DFT results

NiMg3O4 (Pm-3m, cubic) by HSE06 → highest vibration at Γ, without the longitudinal shift, in HSE06 542 cm⁻¹, strength of the strongest infrared line in HSE06 2685 km/mol per formula unit, strength per volume of all the infrared lines in HSE06 64.00 km/mol per Å³, share of the strongest infrared line in the strength of all, in HSE06 57 %, frequency of the strongest infrared line in HSE06 414 cm⁻¹
trititanium pentoxide (Ti3O5) (C2/m, monoclinic) by r2SCAN → volume 12 Å³ per atom [measured: volume 10.93 Å³/atom (diffraction)]